Simulation summary

Formula, Space group, Method, Remark, Result, experiment
CdCu₂O₄, "I4₁/amd, No. 141", SevenNet-0 (machine-learned potential), -, elastic constant C44 14.98 GPa; Poisson's ratio (Hill average) 0.394; longitudinal speed of sound in a polycrystal 3.364 km/s; transverse speed of sound in a polycrystal 1.405 km/s; elastic Debye temperature 202.6 K, -
Fe2CoNi, P4/mmm, EAM (force field), doubtful: it relaxed to a cell whose proportions differ from the given one's by over 8%, elastic constant C44 116.0 GPa; Poisson's ratio (Hill average) 0.345, -
TiMg₂GeO₆, "R3, No. 146", MACE-MPA-0 (machine-learned potential), -, elastic constant C44 69.95 GPa; Poisson's ratio (Hill average) 0.278; longitudinal speed of sound in a polycrystal 7.932 km/s; transverse speed of sound in a polycrystal 4.401 km/s; elastic Debye temperature 669.5 K, -
bunsenite (nickelous oxide), -, PBEsol, doubtful, elastic constant C44 38.69 GPa; Poisson's ratio (Hill average) 0.399; longitudinal speed of sound in a polycrystal 6.486 km/s; transverse speed of sound in a polycrystal 2.658 km/s; elastic Debye temperature 437.3 K, "C44 105 GPa (NaCl-type, 296 K), Poisson's ratio 0.28 (single crystal, 298 K), longitudinal speed of sound 6.58 km/s (298 K), transverse speed of sound 3.68 km/s (293 K), Debye temperature 595 K (single crystal, calorimetric, low-temperature specific heat)"
half-Heusler FeTaSb, -, r2SCAN, -, elastic constant C44 82.78 GPa; Poisson's ratio (Hill average) 0.278; longitudinal speed of sound in a polycrystal 5.265 km/s; transverse speed of sound in a polycrystal 2.919 km/s; elastic Debye temperature 374.4 K, -
ScGa₃O₆, "R3, No. 146", GFN1-xTB (tight binding), -, elastic constant C44 34.37 GPa; Poisson's ratio (Hill average) 0.344; longitudinal speed of sound in a polycrystal 5.678 km/s; transverse speed of sound in a polycrystal 2.771 km/s; elastic Debye temperature 429.0 K, -
LaRbSi₂O₆, "P4/mmm, No. 123", MACE-MPA-0 (machine-learned potential), -, elastic constant C44 190.8 GPa, -
Ni₂Pd₂Co₃, "R3m, No. 160", EAM (force field), -, elastic constant C44 49.11 GPa, -
WZ indium monoarsenide, -, PET-MAD-S 1.6 (machine-learned potential), -, elastic constant C44 22.57 GPa; Poisson's ratio (Hill average) 0.294; Vickers hardness (empirical estimate) 4.053 GPa; longitudinal speed of sound in a polycrystal 4.076 km/s; transverse speed of sound in a polycrystal 2.200 km/s; elastic Debye temperature 239.6 K, "InAs (F-43m): Poisson's ratio 0.3, longitudinal speed of sound 4.2 km/s, transverse speed of sound 2.35 km/s; InAs (cubic, F-43m): Debye temperature 248 K (300 K); InAs (zincblende, F-43m): Knoop hardness 374 kgf/mm² (300 K)"
Cu₂SiO₄, "I4₁/amd, No. 141", SevenNet-l3i5 (machine-learned potential), -, elastic constant C44 32.84 GPa, -
Al₃PAs₂, "I4̄m2, No. 119", GFN1-xTB (tight binding), -, elastic constant C44 41.25 GPa; Poisson's ratio (Hill average) 0.300; Vickers hardness (empirical estimate) 4.733 GPa; longitudinal speed of sound in a polycrystal 5.714 km/s; transverse speed of sound in a polycrystal 3.052 km/s; elastic Debye temperature 364.9 K, -
B2 ZnY, "Pm3̄m, No. 221", PBEsol, -, "elastic constant C44 47.29 GPa; Drude plasma energy (mean over directions) 4.154 eV; resistivity times mean free path, ρλ (mean over directions) 10.04 10⁻¹⁶ Ω m²; Poisson's ratio (Hill average) 0.277; longitudinal speed of sound in a polycrystal 4.402 km/s; transverse speed of sound in a polycrystal 2.444 km/s", "C44 47.3 GPa (single crystal, single-crystal measurement)"